Q: What does DFT (r2SCAN) give for Ru₃ZrSc₂ [P3̄m1, no. 164]?
A: The density of states at the Fermi level is 0.53 per eV per atom.

Q: What does r2SCAN+rVV10 give for EuAg2SnSe4 [I222]?
A: The computed direct band gap is 0.07 eV and the computed band gap with SOC is 0.00 eV.

Q: What does DFT (r2SCAN) give for GdCoAl5 [P4/mmm]?
A: The reflectivity for light of wavelength 450 nm is 54 %, the reflectivity for light of wavelength 550 nm is 49 %, the reflectivity for light of wavelength 633 nm is 47 % and the reflectivity for light of wavelength 650 nm is 48 %.

Task: estimate the DFT (r2SCAN) result for Au₂La₃Ca [Pmc2₁, no. 26].
Answer: unscreened intraband plasma energy 2.30 eV, lowest unscreened intraband plasma energy over electric-field directions 1.99 eV, lowest plasmon energy 11.02 eV, −ε_1/ε_2 at 633 nm 0.48, solar absorptance of an opaque sample 40 % and daylight transmission at 10 nm thickness 31 %

Q: What does hybrid DFT (HSE06) give for PdNi₃ZrHf₂As₄ [Pm, no. 6]?
A: The computed band gap E_g is 0.00 eV.

Task: estimate the DFT (r2SCAN) result for Y₈CAs₃Se₄ [R3̄m, no. 166] (remark: metallic, and in good metals electrons carry most of the heat).
Answer: Pugh's ratio B/G 1.49, speed of longitudinal sound waves 5.36 km/s, shear wave velocity 3.19 km/s, average sound speed v_avg 3.54 km/s, T_D 368 K and minimum lattice contribution to the thermal conductivity 0.80 W m-1 K-1

Task: estimate the DFT (r2SCAN) result for SnIn₂Sr [P2₁/m, no. 11].
Answer: minimum In–In interatomic distance 2.84 Å, d_NN(In–Sn) 2.88 Å and d_NN(Sr–In) 3.41 Å

Q: What does r2SCAN+rVV10 give for the 119Sn Mössbauer spectrum of SnY₂Se₄ [Fd3̄m, no. 227]?
A: The chemical isomer shift of tin relative to SnO₂ or CaSnO₃ is 3.82 mm/s and the quadrupole splitting (QS) at the Sn site is 0.00 mm/s.

Task: estimate the r2SCAN+rVV10 shifted to the HSE06 gap result for C₃H₁₀NO₃P [P2₁, no. 4].
Answer: long-wavelength refractive index 1.57, high-frequency relative permittivity 2.47, refractive index at 589 nm 1.58, long-wavelength Δn 0.023, birefringence at 589 nm 0.023 and Abbe coefficient 75

Q: What does DFT (r2SCAN) give for RhDyGe₂ [Immm, no. 71]?
A: The Ge 4p electron count per atom (filled states) is 2.7 and the E_F-referenced center of mass of the occupied Ge 4p partial DOS is -3.22 eV.

Q: What does hybrid DFT (HSE06) give for PuCaI₆ [R3̄, no. 148]?
A: The computed band gap E_g is 1.20 eV.

Task: estimate the DFT (r2SCAN) result for AmCd3P3 [P63/mmc].
Answer: average volume per atom 23.4 A^3/atom

Measurements on Zn3Dy (Pnma) find a volume of 18.53 Å³/atom (diffraction).
Task: estimate the DFT (r2SCAN) result for Zn₃Dy [Pnma, no. 62].
Answer: average volume per atom 17.9 A^3/atom

Task: estimate the r2SCAN+rVV10 result for In₂MnCuTe₄ [I4̄2m, no. 121].
Answer: saturation magnetization 0.19 T and electron spin polarisation at ε_F -72 %

Task: estimate the DFT (r2SCAN) result for Cu₂Sr₂Si [C2/c, no. 15].
Answer: Cu 3d electron count per atom (filled states) 9.8, E_F-referenced center of mass of the occupied Cu 3d partial DOS -3.26 eV, Si 3p electron count per atom (filled states) 4.0 and E_F-referenced center of mass of the occupied Si 3p partial DOS -2.58 eV

Task: estimate the r2SCAN+rVV10 result for PON₃F₂ [P1̄, no. 2].
Answer: F 2p electron count per atom (filled states) 5.5 and barycentre of the filled part of the F 2p band referenced to the valence band edge E_v -5.35 eV